Ag2CdSiS4 in Pmn21, (010) surface | band alignment in G0W0 (on r2SCAN's bands) | ionization energy (G0W0) 6.53 eV | EA (G0W0) 4.17 eV | height of the G0W0 conduction band minimum above the proton reduction level at pH 7 -0.14 eV | G0W0 driving force for oxygen evolution at pH 7 1.28 eV | lower of the G0W0 driving forces for HER and OER on the most stable facet at pH 7 -0.14 eV
germanium telluride in #62, (1 0 0)-oriented surface | band alignment in G0W0 (on r2SCAN's bands) | ionization energy (G0W0) 5.04 eV | EA (G0W0) 4.26 eV | height of the G0W0 conduction band minimum above the proton reduction level at pH 7 -0.24 eV | G0W0 driving force for oxygen evolution at pH 7 -0.21 eV | lower of the G0W0 driving forces for HER and OER on the most stable facet at pH 7 -0.24 eV; vs expt.: GeTe (R3m): electron affinity = 4.2 eV (2e+20 carriers per cm³, from Al-Al2O3-GeTe junction, tunnelling)
SnPbTe₂ in #123, (0 0 1)-oriented surface | band alignment in G0W0 (on r2SCAN's bands) | ionization energy (G0W0) 4.37 eV | electron affinity χ of the lowest-energy surface from G_0W_0 4.07 eV
Hg3ZnS4 in P-43m, (100) surface | band alignment in G0W0 (on r2SCAN's bands) | ionization energy (G0W0) 6.30 eV
pseudowollastonite-type strontium metasilicate, (1 0 1̄)-oriented surface, atoms: as cut | band alignment in G0W0 (on r2SCAN's bands) | ionization energy (G0W0) 9.57 eV | EA (G0W0) 1.69 eV
BiNbO4 in I41/a, (101) surface | band alignment in G0W0 (on r2SCAN's bands) | ionization energy (G0W0) 6.67 eV | electron affinity χ of the lowest-energy surface from G_0W_0 2.40 eV
germanium ditelluride in #43, (0 1 0)-oriented surface | band alignment in G0W0 (on r2SCAN's bands) | ionization energy (G0W0) 6.02 eV | EA (G0W0) 4.55 eV | height of the G0W0 conduction band minimum above the proton reduction level at pH 7 -0.53 eV | G0W0 driving force for oxygen evolution at pH 7 0.77 eV | lower of the G0W0 driving forces for HER and OER on the most stable facet at pH 7 -0.53 eV
Zn2SiO4 in I-42d, (110) surface, atoms: as cut | G0W0 from r2SCAN, with the vacuum from r2SCAN | ionization energy (G0W0) 10.22 eV | EA (G0W0) 4.54 eV
CdAu2SiSe2S2 in C2, (201) surface | band alignment in G0W0 (on r2SCAN's bands) (remark: from the mean of two faces 0.4 eV apart) | ionization energy (G0W0) 7.14 eV | electron affinity χ of the lowest-energy surface from G_0W_0 4.21 eV
2H-molybdenum ditelluride, (0001)-oriented surface | band alignment in G0W0 (on r2SCAN's bands) | ionization energy (G0W0) 5.32 eV | electron affinity χ of the lowest-energy surface from G_0W_0 4.26 eV; vs expt.: ionisation energy = 4.9 eV ((0001) face, photoemission); MoTe2 (P63/mmc): electron affinity = 4.14 eV (film, 5.6 nm, UPS valence edge combined with the Tauc gap)
Bi6WO12 in R-3, (11-20) surface | band alignment in G0W0 (on r2SCAN's bands) | ionization energy (G0W0) 5.48 eV | EA (G0W0) 2.03 eV | hole barrier height Φh from GaAs (G0W0, most stable facet) -0.26 eV | G0W0 limiting barrier height from GaAs -0.26 eV | G₀W₀ CBO vs. GaAs at the lowest-energy facet 2.14 eV
wurtzite gallium nitride, (101̄0)-oriented surface | band alignment in G0W0 (on r2SCAN's bands) | ionization energy (G0W0) 7.01 eV | EA (G0W0) 3.50 eV | hole barrier height Φh from CdTe (G0W0, most stable facet) 0.72 eV | G0W0 limiting barrier height from CdTe 0.72 eV | G₀W₀ CBO vs. CdTe at the lowest-energy facet 0.99 eV; vs expt.: electron affinity = 4.06 eV ((10-10) face, scanning tunnelling spectroscopy in vacuum); GaN (P63mc): ionisation energy = 7.5 eV (p-type; sum of electron affinity and band gap)